DFT results

BaLu2Ta [P-6m2] was studied in GGA-PBEsol, where its volumetric mass density equals 10.00 g/cm³, its average nearest-neighbor distance equals 3.126 Å, its lattice parameter along the a axis equals 3.332 Å, its c lattice constant equals 11.54 Å and its average distance from the Ta site to its 12 nearest neighbors equals 3.195 Å.

B2 RuZr [Pm-3m] was studied in GGA-PBE, where its volumetric mass density equals 9.135 g/cm³, its average nearest-neighbor distance equals 2.832 Å, its lattice parameter along the a axis equals 3.270 Å and its average distance from the Zr site to its 8 nearest neighbors equals 2.832 Å. In the lab, it shows a = 3.253 Å (diffraction).

Within GGA-PBE, SnHfO4 [P21/m] is found to have a volumetric mass density of 8.414 g/cm³, an average nearest-neighbor distance of 2.062 Å, a lattice parameter along the a axis of 5.490 Å, a b of 3.485 Å, a c lattice constant of 7.629 Å and an angle between the a and c axes of the conventional cell of 102.3 deg.

Within r2SCAN meta-GGA, HfGeO4 [P-4m2] is found to have a volumetric mass density of 8.329 g/cm³, an average nearest-neighbor distance of 1.931 Å, a lattice parameter along the a axis of 3.414 Å, a c lattice constant of 5.391 Å and an average distance from the Ge site to its 4 nearest neighbors of 1.902 Å.

yttrium orthoaluminate [R-3c] (started as R3c) was studied in GGA-PBEsol, where its volumetric mass density equals 5.394 g/cm³, its average nearest-neighbor distance equals 1.959 Å, its lattice parameter along the a axis equals 5.265 Å, its c lattice constant equals 12.61 Å and its minimum nearest-neighbour distance for Al equals 1.893 Å. Experimentally, YAlO3 (orthorhombic perovskite, Pnma) has a density of 5.35 g/cm³.

Within r2SCAN meta-GGA, AlCuSSe [Cc] is found to have a volumetric mass density of 4.208 g/cm³, an average nearest-neighbor distance of 2.305 Å, a lattice parameter along the a axis of 7.696 Å, a b of 7.697 Å, a c lattice constant of 6.580 Å and an angle between the a and c axes of the conventional cell of 125.3 deg.

Hf4Co7Ge6 [Im-3m] (+0.75% biaxial strain in the (110) plane) was studied in GGA-PBE, where its volumetric mass density equals 10.66 g/cm³, its average nearest-neighbor distance equals 2.508 Å, its shortest Ge–X distance (X in the first shell) equals 2.415 Å and its maximum distance from Ge to its first-shell neighbors equals 2.514 Å.

FeW3B8 [P3m1] was studied in GGA-PBE, where its volumetric mass density equals 10.81 g/cm³, its average nearest-neighbor distance equals 1.919 Å, its lattice parameter along the a axis equals 3.002 Å, its c lattice constant equals 13.65 Å and its average distance from the Fe site to its 10 nearest neighbors equals 2.203 Å.

Within GGA-PBEsol, Ti3MgSr4O10 [I4/mmm] is found to have a volumetric mass density of 4.875 g/cm³, an average nearest-neighbor distance of 2.099 Å, a lattice parameter along the a axis of 3.942 Å, a c lattice constant of 29.74 Å and a minimum nearest-neighbour distance for Ti of 1.968 Å.

Within GGA-PBEsol, AlIn4Sb5 [R3m] is found to have a volumetric mass density of 5.424 g/cm³, an average nearest-neighbor distance of 2.773 Å, a lattice parameter along the a axis of 4.561 Å, a c lattice constant of 55.82 Å and an average distance from the Sb site to its 4 nearest neighbors of 2.793 Å.

Ni2CoPt [R3m] was studied in GGA-PBE, where its volumetric mass density equals 12.42 g/cm³, its average nearest-neighbor distance equals 2.511 Å, its lattice parameter along the a axis equals 2.623 Å, its c lattice constant equals 24.99 Å and its average distance from the Co site to its 12 nearest neighbors equals 2.594 Å.

rutile titanium dioxide was studied in GGA-PBEsol, where its volumetric mass density equals 4.281 g/cm³, its average nearest-neighbor distance equals 1.942 Å, its lattice parameter along the a axis equals 4.591 Å, its c lattice constant equals 2.939 Å and its average distance from the Ti site to its 6 nearest neighbors equals 1.954 Å. Experimentally, it has a density of 4.25 g/cm³ (rutile, from X-ray cell) and a = 4.583 Å (rutile, ceramic, powder XRD).